Computed values

Formula, Symmetry, System, Method, Remark, Volume per atom [Å3/atom], experimental value
LaHf2Ni, "P4/mmm, #123", -, r2SCAN+rVV10, -, 21, -
InGa2AlP4, "P-42m, #111", -0.5% (001) biaxial strain, r2SCAN, -, 21, -
Hf2TiTe6, P-3m1, -1% biaxial strain in the (0001) plane, HSE06+D3(BJ), -, 26, -
SiC, P-6m2, -, GFN1-xTB (tight binding), -, 16, SiC (R3m): volume 10.35 Å³/atom (diffraction)
Cu2HgGeSSe3, "Cm, #8", at p = 2 GPa, HSE06, -, 22, -
Mo2VC, P63/mmc, -, HSE06, -, 13, -
wurtzite zinc monoselenide, -, -3% (10-10) biaxial strain, PBEsol+D3(BJ), -, 21, unstrained ZnSe (P63mc): volume 22.39 Å³/atom (diffraction)
C15 TiCo2, Fd-3m, -, SG4, -, 12, volume 12.55 Å³/atom (diffraction)
half-Heusler lithium zinc arsenide, "F-43m, #216", +2% strain applied along the [110] axis, SevenNet-l3i5 (machine-learned potential), -, 18, -
Te4AsP3Cl4, "P3m1, #156", -, rVV10, doubtful: it relaxed to a cell whose proportions differ from the given one's by over 8%, 26, -
CsAu3S2, P-3m1, -, HSE06, -, 33, volume 28.11 Å³/atom (diffraction)
W3Si4, "I4/mmm, #139", -, TM, -, 14, -